Simulation summary

- B1 silver chloride, relaxed from the rocksalt structure: GW (G0W0 from PBE) calculated bandgap 2.3 eV [experiment: band gap 3.3 eV (face-centred cubic)]
- tetragonal rutile tin dioxide, at 8 gigapascals: HSE06@PBE calculated bandgap 3.2 eV [experiment: SnO2 (rutile, P42/mnm) at ambient pressure: band gap 3.8 eV (powder, UV-vis-NIR diffuse reflectance)]
- wurtzite AlN in P63mc, +2% biaxial strain in the (0001) plane, other dimensions held: HSE06@PBE calculated bandgap 5.1 eV [experiment: unstrained AlN (wurtzite, P63mc): band gap 6.2 eV (298 K)]
- hexagonal zinc telluride in P6₃mc, uniaxial [0001] strain of +2.4%, laterally clamped: PBEsol calculated bandgap 1.1 eV [experiment: ZnTe (P63mc): band gap 2.3 eV (nanostructure, micro-photoluminescence of single nanowires at room temperature)]